Simulation summary

compound; symmetry; system; theory; remark; result; experiment
MoSSe3W; Pmc2_1, #26; 2D sheet, 3-layer-thick film; HSE06+D3; doubtful; VBM depth below vacuum 5.85 eV; -
(001)-oriented Cl4KTl surface; I4_1/a, #88; 3.8 Å slab; GGA-PBEsol; -; surface energy σ 0.09 J/m²; -
(001)-oriented Cl4SrZn surface; I4_1/a, #88; 7.1 Å slab; r²SCAN; -; surface energy σ 0.24 J/m²; -
SrPo; Fm-3m; -; HSE; -; E_f -1.72 eV/atom; -
zinc blende AlP; -; substitutional Pd impurity at the Al site, 1/27 substitution; r2SCAN+D3(BJ)-ATM; doubtful: the moment doesn't fit the electron count, so bands are partly filled on this k-mesh; "net spin magnetic moment per cell 1.25 μ_B; maximum site-projected spin moment 0.316 μ_B"; -
Ba2F6Mg; -; thin (100)-oriented layer, thickness ≈ 8 Å, indices referred to the ordered cell, H substituted for the outermost F; GGA-PBEsol; -; VBM depth below vacuum 4.72 eV; -
(010)-oriented P2Zn surface; Pna2_1, #33; 7.6 Å slab; r2SCAN+D3(BJ); doubtful; work function Φ 5.21 eV; -
CuBS2; I-42d; -; TM; -; "calculated maximum bandgap in the neighbourhood of the Fermi energy 1.710 eV; calculated E_LUMO − E_HOMO 1.710 eV"; band gap 3.61 eV (powder, UV-Vis diffuse reflectance)
Mo3Ni2Ru3; P4mm, #99; -; GGA-PBEsol; -; DOS within ~0.4 eV of EF 0.863 states/eV per atom; -
HfO6Ti2; P1, #1; neutral O vacancy (site 3 of 6), 36 atoms per supercell; GGA-PBEsol; doubtful: two programs disagree under PBEsol; net spin magnetic moment per cell 2 μ_B; -
(010)-oriented AlHf2Ni2Sb surface; I-42d, #122; 10.5 Å slab; r2SCAN+rVV10; -; electron affinity (EA) 4.13 eV; -
As2GaIn5N3P; Cm, #8; -; r²SCAN; -; "DOS within ~0.4 eV of EF 0.102 states/eV per atom; ΔE_mix vs. P31m In6N3PAs2 and P31m Ga6N3PAs2 -44.25 meV atom⁻¹"; -
(11-20)-oriented CuNiTa surface; P-6m2, #187; 6.2 Å slab; r²SCAN; -; "average nearest-neighbor distance 2.484 Å; height difference between the highest and lowest nuclei in the film 4.392 Å; minimum nearest-neighbour distance 2.358 Å"; -
CsS2SeTi; P-1, #2; -; HSEsol+SOC; -; calculated Eg 1.65 eV; -
MnGe; P6/mmm; (10-10) surface, 15.9 Å film; HSE; -; net magnetization 1.51 μ_B/atom; -
(10-10)-oriented Ni2Ti surface; P6_3/mmc, #194; 8.1 Å slab; HSE; -; DOS within ~0.2 eV of EF 0.783 states/eV per atom; -